- BaB6 in Pm-3m: r²SCANh shear modulus (isotropic average) 142 GPa, isotropic Young's modulus 324 GPa, Poisson's ratio (polycrystalline average) 0.143, elastic tensor component C11 403 GPa, elastic tensor component C12 25.5 GPa, elastic tensor component C13 25.5 GPa [measured: Young's modulus 385.4 GPa (293 K)]
- normal spinel MgAl2O4: optB88-vdW shear modulus (isotropic average) 101 GPa, isotropic Young's modulus 256 GPa, Poisson's ratio (polycrystalline average) 0.272, elastic tensor component C11 265 GPa, elastic tensor component C12 149 GPa, elastic tensor component C13 149 GPa [measured: shear modulus 107.8 GPa (293 K, resonant sphere technique), Young's modulus 260 GPa (ceramic), Poisson's ratio 0.268 (cubic, polycrystal, 293 K, isotropic average from single-crystal data), C11 282.9 GPa (cubic, single crystal, 298 K), C12 154 GPa (spinel, single crystal, 298 K, adiabatic)]
- rock-salt RbCl in Fm-3m: r²SCAN0 shear modulus (isotropic average) 8.51 GPa, isotropic Young's modulus 21.9 GPa, Poisson's ratio (polycrystalline average) 0.286, elastic tensor component C11 40.7 GPa, elastic tensor component C12 5.2 GPa, elastic tensor component C13 5.2 GPa [measured: shear modulus 7.63 GPa, Young's modulus 21 GPa (cubic, polycrystal, 293 K), Poisson's ratio 0.296 (rock salt, 300 K, Hill average of single-crystal elastic constants, resonance), C11 36.09 GPa (single crystal, 304 K), C12 6.2 GPa (rock salt, single crystal)]
- benitoite (BaTiSi3O9): HSEsol shear modulus (isotropic average) 63.8 GPa, isotropic Young's modulus 164 GPa, Poisson's ratio (polycrystalline average) 0.283, elastic tensor component C11 202 GPa, elastic tensor component C12 71.6 GPa, elastic tensor component C13 88.0 GPa
- NaCl-type KBr: r²SCAN+rVV10 shear modulus (isotropic average) 9.21 GPa, isotropic Young's modulus 23.5 GPa, Poisson's ratio (polycrystalline average) 0.278, elastic tensor component C11 44.7 GPa, elastic tensor component C12 4.2 GPa, elastic tensor component C13 4.2 GPa [measured: shear modulus 7.2 GPa (rocksalt), Young's modulus 26.9 GPa (cubic, single crystal), Poisson's ratio 0.283 (rock salt, 298 K, Hill average of single-crystal constants, ultrasonic pulse), C11 34.5 GPa (293 K), C12 5.8 GPa (adiabatic)]
- ω-WB2: vdW-DF3-opt2 shear modulus (isotropic average) 224 GPa, isotropic Young's modulus 547 GPa, Poisson's ratio (polycrystalline average) 0.222, elastic tensor component C11 600 GPa, elastic tensor component C12 150 GPa, elastic tensor component C13 196 GPa
- ZnAl2O4 spinel in Fd-3m: optB86b-vdW shear modulus (isotropic average) 103 GPa, isotropic Young's modulus 263 GPa, Poisson's ratio (polycrystalline average) 0.278, elastic tensor component C11 285 GPa, elastic tensor component C12 154 GPa, elastic tensor component C13 154 GPa [measured: shear modulus 95.1 GPa (gahnite, Voigt-Reuss-Hill average, Brillouin scattering), Young's modulus 242 GPa (spinel, ceramic, fully dense), C11 295 GPa (spinel, single crystal, 298 K, Brillouin scattering), C12 163 GPa (spinel, single crystal, 298 K, Brillouin scattering)]
- Pb5Ge3O11 in P3: DFT (r2SCAN) shear modulus (isotropic average) 22.9 GPa, isotropic Young's modulus 57.0 GPa, Poisson's ratio (polycrystalline average) 0.247, elastic tensor component C11 68.2 GPa, elastic tensor component C12 25.5 GPa, elastic tensor component C13 16.2 GPa [measured: shear modulus 23.82 GPa (trigonal, single crystal, 298 K, Hill average of single-crystal constants, adiabatic, ultrasonic pulse), Poisson's ratio 0.248 (trigonal, single crystal, 298 K, Hill average of single-crystal constants, adiabatic, resonance), C11 68 GPa (298 K, ultrasonic), C12 25.2 GPa (298 K, ultrasonic pulse superposition), C13 17.9 GPa (298 K, ultrasonic pulse superposition)]